DFT results

| formula | symmetry | system | observed | theory | remark | result |
|---|---|---|---|---|---|---|
| ordered Si0.5Ge0.5 | P-6m2, No. 187 | strained +3.6% in shear between [0001] and [11-20] | Si0.5Ge0.5 (diamond-type random alloy, Fd-3m): highest zone-centre phonon = 490 cm⁻¹ (film, 300 K, Raman scattering) | DFT (r2SCAN) | without LO-TO splitting | ω_max(Γ) 467 cm-1 |
| α-Al4SiC4 | - | +0.75% (0001) biaxial strain | unstrained Al4SiC4 (P63mc): volume = 11.20 Å³/atom (298 K, diffraction) | DFT (r2SCAN) | - | V/N 11.3 A^3/atom |
| Zn2CdO3 | Cmc21, No. 36 | - | - | DFT (r2SCAN) | - | calculated band gap 0.68 eV |
| LaSrMg4 | F-43m, No. 216 | - | - | mBEEF | - | near-Fermi-level density of states (DOS, window half-width ≈ 0.2 eV) 0.673 states/eV per atom |
| SnS2 | Fd-3m | -1.2% uniaxial strain along [001] | unstrained SnS2 (P-3m1): highest zone-centre phonon = 339 cm⁻¹ (single crystal, room-temperature far-infrared reflectivity) | DFT (PBEsol) | without LO-TO splitting | ω_max(Γ) 316 cm-1 |
| HgGa7 | Fm-3m, No. 225 | - | - | HSE12 | - | lowest optical-branch frequency at the BZ center (negative for an imaginary mode) 12.97 cm-1 |
| CuHg2InSe4 | I-4 | - | - | SevenNet-l3i5 (machine-learned potential) | - | lowest optical-branch frequency at the BZ center (negative for an imaginary mode) 31.77 cm-1 |
| AuAgBr6 | R-3, No. 148 | - | - | PET-MAD-S 1.6 (machine-learned potential) | without LO-TO splitting | ω_max(Γ) 202 cm-1 |
| Si2CGe | P-4m2 | at 2.5 GPa | - | DFT (PBEsol) | - | in-plane ρλ product 17.21 10⁻¹⁶ Ω m²; ρλ figure of merit for c-axis transport 45.33 10⁻¹⁶ Ω m² |
| HfFeNiSi2 | I-4m2, No. 119 | -1.6% [001] uniaxial strain | - | PET-OMat-S (machine-learned potential) | - | V/N 13.4 A^3/atom |
| TiMo3 | Fm-3m, No. 225 | - | - | PET-OMAD-S (machine-learned potential) | - | ΔE_f -0.12 eV/atom |
| Cs2NaIrCl6 | Fm-3m, No. 225 | +1.6% [110] uniaxial strain | - | DFT (PBEsol) | - | static dielectric constant κ 7.2 |
| CaBi2O6 | P-31m, No. 162 | +1% (0001) biaxial strain | - | DSH | - | calculated smallest direct gap 4.030 eV |
| MgBe3O4 | Cm, No. 8 | - | - | revPBE0 | - | calculated band gap 8.29 eV |
| CoPtAl5 | Cm | - | - | EAM (force field) | - | bulk modulus K 107 GPa |
| SrIrCoSi2 | I-4m2 | - | - | DFT (PBEsol) | - | electrical resistivity at 300 K 17.6 μΩ-cm |